First-principles data

Crystal  Space group  Case  Functional  Result  experiment
iron oxide FeO  P1̄  -  r2SCAN  V/N 9.6 Å^3/atom  FeO (R-3m): volume = 10.07 Å³/atom (8 K, diffraction)
Ruddlesden-Popper Co₂F₇K₃  -  -  r2SCAN  magnetic moment 0.00 μB per atom  -
lead oxide Pb₃O₄  Pbam  -  r2SCAN  V/N 17.0 Å^3/atom  Pb3O4 (P42/mbc): volume = 18.20 Å³/atom (293 K, diffraction)
gadolinium titanium oxide GdTiO₃  Pnma  -  r²SCAN+U  formation energy -3.55 eV/atom  -
Zn3BeSe4  P-43m  -  r²SCAN+rVV10  ρ_calc 5.15 g/cm³; energy relative to competing phases 16 meV atom⁻¹; cohesion energy 3.31 eV/atom  -
intermetallic MnCo₃  Pmmn  -  r2SCAN  formation energy 0.07 eV/atom  -
SrN2  I4/mmm  -  r2SCAN  maximum local moment m_max 0.27 μB; μ_0M_s 0.00 T; modulus of the electron spin polarization P(EF) 0.00 %; energy gain of the FM state over the most stable alternative spin configuration -65 meV per magnetic atom  -
C₁₂H₇O₃F(2 2 1) slab  P1̄  -  r²SCAN+rVV10  E_surf 0.18 J m-2  -
MgRh2Sn  Fm-3m  (331) surface  r2SCAN  E_surf 1.55 J m-2  -
strontium bismuth oxide Sr₄Bi₂O  I4/mmm  -  r²SCAN, harmonic  softest optical mode frequency at the Γ point (r2SCAN, negative for an unstable mode) -48 cm⁻¹; maximum Γ-point phonon frequency ω_max (r²SCAN, no non-analytic term correction) 278 cm⁻¹; lowest cell-doubling phonon frequency (r2SCAN, negative if imaginary) -52 cm⁻¹; wavenumber of the largest imaginary mode at the r²SCAN level (written as negative, 0 if absent) -52 cm⁻¹; maximum phonon frequency (r2SCAN) 378 cm⁻¹  -
Ba2Ca(BO3)2  C2/m  -  AFQMC on cohesion (with the RPA's size correction)  cohesive energy from auxiliary-field quantum Monte Carlo 6.26 eV/atom; fraction of the cohesive energy due to electron correlation 29 %  -
silver manganese tin sulfide Ag₂MnSnS₄  Pmn2₁  -  HSE06  formation energy -0.56 eV/atom  -
gold antimonide AuSb  Fm3̄m  -  r2SCAN  V/N 23.1 Å^3/atom  -
titanium tantalum nitride TiTaN  P3m1  (011̄1) surface  r2SCAN  E_surf 2.24 J m-2  -
SrAl2O4  P21  -  HSE06  calculated Eg^dir 6.04 eV  band gap = 6.5 eV
lithium tantalum oxide LiTaO₂  R3m  -  r2SCAN  ρ_calc 9.53 g/cm³; energy relative to competing phases 26 meV atom⁻¹; cohesion energy 6.34 eV/atom  -